formula & symmetry & case & theory & remark & result & measured \\
\hline
Pd7Cd & Fm-3m & +2.4% uniaxial strain along [110] & DFT-r2SCAN & - & cell volume per atom 15.4 Å³ per atom & - \\
MgCN$_2$ & R$\bar{3}$m, #166 & under biaxial strain of +2% in the (0001) plane, other dimensions fixed & DFT-r2SCAN & - & lowest optical phonon frequency at Γ (imaginary shown as negative) 247.1 cm^-1; mean clamped-ion dielectric constant 3.182; n$_∞$ (orientational average) 1.784; birefringence Δn (n$_e$ − n$_o$) 0.500 & - \\
Ga5AlAs4Sb2 & P3m1 & - & DFT-PBEsol & - & formation energy from the elements -0.22 eV per atom & - \\
AgZn2I5 & P1 & - & AM05+U & - & conduction-band effective mass 0.33 m_0 & - \\
NiTa$_2$ & Fmmm, #69 & - & DFT (LDA) & - & cell volume per atom 14.8 Å³ per atom & NiTa2 (I4/mcm): volume 15.69 Å³/atom (diffraction) \\
ZnNi$_6$Mo & P4/mmm, #123 & constrained to the MoPd$_6$Zn lattice & DFT-HSE06 & doubtful: the average over energy may be far from the value at the Fermi level itself, and can even change the other way & DOS within ~0.2 eV of E$_F$ 0.552 states/eV per atom & - \\
2H-TaS$_2$ & - & uniaxial strain ∥ [11$\bar{2}$0]: -1.5% & rVV10 & - & cell volume per atom 19.7 Å³ per atom & unstrained TaS2 (P63/mmc): volume 19.18 Å³/atom (diffraction) \\
ZrSe$_2$I$_2$ & C2/m, #12 & - & r2SCAN+D3(BJ)-ATM & - & formation energy from the elements -1.19 eV per atom & - \\
Ga$_2$Ag$_2$LaSr & P$\bar{3}$m1, #164 & uniaxial strain ∥ [11$\bar{2}$0]: -1.2% & DFT-HSE06 & doubtful: it relaxed to a cell whose proportions differ from the given one's by over 8% & DOS within ~0.2 eV of E$_F$ 0.677 states/eV per atom; strain energy per atom 0.610 meV/atom; σ (uniaxial, tension positive) -0.539 GPa & - \\
Cd$_2$CaSb$_2$ & P$\bar{3}$m1, #164 & external pressure of 8 GPa & DFT-r2SCAN & - & cell volume per atom 25.3 Å³ per atom & Cd2CaSb2 (P-3m1) at ambient pressure: volume 28.44 Å³/atom (diffraction) \\
GaBaSb & P3m1, #156 & - & MS2 & - & formation energy from the elements -0.72 eV per atom & - \\
YScN2 & Pmmn & +0.75% biaxial strain in the (001) plane & PET-OMat-S+D3(BJ) (machine-learned potential) & - & strain energy per atom 1.784 meV/atom; average of the two in-plane principal stresses (tension taken as positive) 2.935 GPa & - \\
hexagonal barium nickelate (BaNiO3) & P63mc & under uniaxial strain of -1.5% in the [11-20] direction & DFT-PBEsol & - & average strain perpendicular to the loading direction 0.232 % & - \\
wakefieldite (VYO$_4$) & - & external pressure of 6 GPa & DD-r2SCANH & - & calculated band-gap energy 5.36 eV & VYO4 (zircon, I41/amd) at ambient pressure: band gap 3.8 eV (single crystal, optical absorption and reflectance) \\
InAlY$_2$O$_6$ & Cm, #8 & - & DFT-r2SCAN & - & formation energy from the elements -3.21 eV per atom & - \\
SrAg2Ga2 & I4/mmm & - & HSE12s & - & lowest optical phonon frequency at Γ (imaginary shown as negative) 31.54 cm^-1 & - \\